Calculations on beta-SrCN2 with HSE06 yield a calculated smallest direct gap of 5.398 eV.
With HSE06, we obtain for wurtzite BP (+1.6% uniaxial strain along [11-20], other dimensions held) a calculated smallest direct gap of 3.459 eV. Measurements on BP (F-43m) find a smallest direct gap of 4.25 eV (film, photo- and electroreflectance).